DFT results

[DFT (PBE)] IrTe2 (space group C2/m), (100) facet, 10.0 Å thick: vacuum work function = 4.67 eV [experiment: IrTe2 (P-3m1): work function = 5.3 eV (single crystal, (001) face, 298 K, photoemission secondary-electron edge)]
[vdW-DF-C09] NiCuAl (space group P3m1), neutral Al-on-Ni antisite, 27-atom cell (remark: doubtful: the average over energy may be far from the value at the Fermi level itself, and can even change the other way): density of states within about 0.4 eV of the Fermi energy = 0.529 states/eV per atom
[DFT (PBEsol)] MgZnSiO4 (space group Imma): cell parameter a = 5.704 Å, b-axis length = 5.785 Å, lattice constant c = 8.111 Å
[DFT (PBEsol)] NbMo3CN3 (space group P3m1), neutral niobium on the molybdenum site (NbMo) (site 1 of 3), relative to the pure elements, supercell of 32 atoms: formation energy E_f = -1.58 eV